Computed values

| formula | symmetry | system | functional | remark | result | experimental value |
|---|---|---|---|---|---|---|
| Y₂AsTe | R3m, #160 | - | PBEsol+SOC | - | calculated VBM–CBM gap 0.00 eV | - |
| WTiS₂Te₂ | P-6m2, #187 | +2% uniaxial strain parallel to [11-20] | optPBE-vdW | doubtful: the cells may be in different spin or electronic states, so their differences needn't come from the stated change | magnetization M 0.02 μB/atom | - |
| ordered GeSe₀.₇₅S₀.₂₅ | Pm, #6 | - | GW (G0W0@PBE) | - | calculated VBM–CBM gap 1.39 eV | GeSe0.75S0.25 (alloy, Pnma): band gap 1.27 eV (nanostructure, diffuse reflectance) |
| Sn₂Mg₂Sr | I4/mmm, #139 | - | MACE-MPA-0 (machine-learned potential) | - | min. optical phonon freq. at Γ (imag. as negative) 47.74 cm⁻¹ | - |
| TiBi₂ZnO₆ | R3, #146 | - | PBEsol | - | ε(0) 39.6 | - |
| ordered SnSe₀.₂Te₀.₈ | R-3m, #166 | - | r²SCAN | - | calculated density 6.290 g cm⁻³; average nearest-neighbor distance ⟨dNN⟩ 3.136 angstrom; a 4.457 angstrom; lattice parameter c 54.46 angstrom; average Sn-site bond length (6 nearest neighbors) 3.150 angstrom | - |
| AlCs₂AgF₆ | Fm-3m, #225 | - | WC | doubtful: it includes the strain energy of another functional's geometry | formation enthalpy -2.91 eV atom⁻¹ | - |
| Ba2IrNiO6 | Fm-3m | - | PBEsol | - | bulk modulus B0 150 GPa | - |
| V₄SiC₂P | P-6m2, #187 | - | PBEsol | - | formation enthalpy -0.71 eV atom⁻¹ | - |
| Cu2Co | P-3m1 | - | PBEsol | - | calculated density 9.294 g cm⁻³; average nearest-neighbor distance ⟨dNN⟩ 2.403 angstrom; a 3.974 angstrom; lattice parameter c 4.860 angstrom; average Cu-site bond length (8 nearest neighbors) 2.430 angstrom | - |
| TaW2Ru | F-43m | - | LDA | - | electronic DOS in a window of about ±0.2 eV centered on the Fermi energy 0.720 states/eV per atom; average electron speed at the Fermi level 4.307 10⁵ m/s | - |
| HfGeAs | P4/nmm, #129 | - | PBEsol | - | electronic DOS in a window of about ±0.2 eV centered on the Fermi energy 0.342 states/eV per atom; G_VRH 78.88 GPa; E_Hill 195.6 GPa; elastic constant C11 234.3 GPa; elastic constant C12 75.84 GPa; elastic constant C13 64.50 GPa | - |
| ordered AgInS₀.₅Te₁.₅ | C2, #5 | pressure: 1.5 GPa | sX-LDA | - | calculated VBM–CBM gap 0.99 eV | - |
| stannite HgCu₂SiTe₄ | - | - | PET-OMat-S (machine-learned potential) | - | min. optical phonon freq. at Γ (imag. as negative) 33.32 cm⁻¹ | - |
| NbRb₃Se₃Te | R3m, #160 | - | HSE06 | - | cell volume per atom 38.5 Å³/atom | - |
| 4H-SiC | P6₃mc, #186 | - | r²SCAN | - | cell volume per atom 10.3 Å³/atom | SiC (R3m): volume 10.33 Å³/atom (diffraction) |
| SnPb₃Se₂Te₂ | R3m, #160 | - | PET-MAD-S 1.6 (machine-learned potential) | - | min. optical phonon freq. at Γ (imag. as negative) 25.47 cm⁻¹ | - |
| MoTiSSe₃ | P3m1, #156 | - | r2SCAN+D3(BJ) | - | a 3.351 angstrom; lattice parameter c 12.65 angstrom; calculated density 5.573 g cm⁻³; average nearest-neighbor distance ⟨dNN⟩ 2.497 angstrom | - |
| CuAu₂Mg₃ | Cmmm, #65 | - | WC | - | electronic DOS in a window of about ±0.2 eV centered on the Fermi energy 0.285 states/eV per atom | - |
| BaGe₂I₆ | R-3m, #166 | - | r2SCAN+rVV10 | - | calculated density 4.818 g cm⁻³; average nearest-neighbor distance ⟨dNN⟩ 3.156 angstrom; a 4.446 angstrom; lattice parameter c 63.05 angstrom; average Ge-site bond length (6 nearest neighbors) 3.051 angstrom | - |
| CrB-type SrSi | Cmcm, #63 | - | PBEsol | - | formation enthalpy -0.52 eV atom⁻¹ | formation enthalpy -103.4 kJ/mol (powder, 298 K, Knudsen effusion mass spectrometry and weight loss) |
| ordered Hg₀.₅Zn₀.₅Te | Cm, #8 | - | HSE06 | - | cell volume per atom 32.0 Å³/atom | - |
| ZnInMgSr | R3m, #160 | - | PBEsol | - | directionally averaged resistivity–mean free path product 17.64 10⁻¹⁶ Ω m²; basal-plane ρλ 15.84 10⁻¹⁶ Ω m²; out-of-plane (c-axis) ρλ product 22.84 10⁻¹⁶ Ω m²; ν_VRH 0.266; polycrystalline longitudinal sound velocity 3.677 km s⁻¹; shear sound speed (polycrystalline) 2.078 km s⁻¹ | - |
| Mg4SnGe3N8 | P1 | - | DD-r2SCANH | - | calculated VBM–CBM gap 4.21 eV | - |
| KAsTe2 | R3m | - | AK13 | - | average high-frequency dielectric constant 12.23; long-wavelength index of refraction (isotropic average) 3.498 | - |
| ZrNH | F-43m, #216 | - | HSE06+BSE | - | n(589 nm) with excitonic effects 3.677 | - |
| SnHgLi₂SeTe₃ | Cm, #8 | uniaxial strain ∥ [010]: +2.4%, transverse dimensions constant | HSE06 | - | average nearest-neighbor distance ⟨dNN⟩ 2.664 angstrom; distance from selenium to the closest atom in its first coordination shell 2.558 angstrom; maximum distance from Se to its first-shell neighbors 2.768 angstrom | - |
| Sn2Ge3C | P3m1 | - | MACE-MPA-0 (machine-learned potential) | - | bulk modulus B0 62 GPa | - |
| ZnSrSbH | P3m1, #156 | - | r²SCAN | - | a 4.442 angstrom; lattice parameter c 5.023 angstrom; calculated density 5.335 g cm⁻³; average nearest-neighbor distance ⟨dNN⟩ 2.158 angstrom | - |
| SnAl₇Ba₂ | P-4m2, #115 | - | HSE06 | - | calculated VBM–CBM gap 0.00 eV | - |
| AlNaCs₂F₆ | Fm-3m, #225 | - | r²SCAN | - | min. optical phonon freq. at Γ (imag. as negative) 87.28 cm⁻¹; average high-frequency dielectric constant 2.209; long-wavelength index of refraction (isotropic average) 1.486; refractive index difference ne − no 0.000 | - |
| tetragonal CsN₃ | - | - | HISS+SOC | - | calculated direct band gap 5.993 eV | - |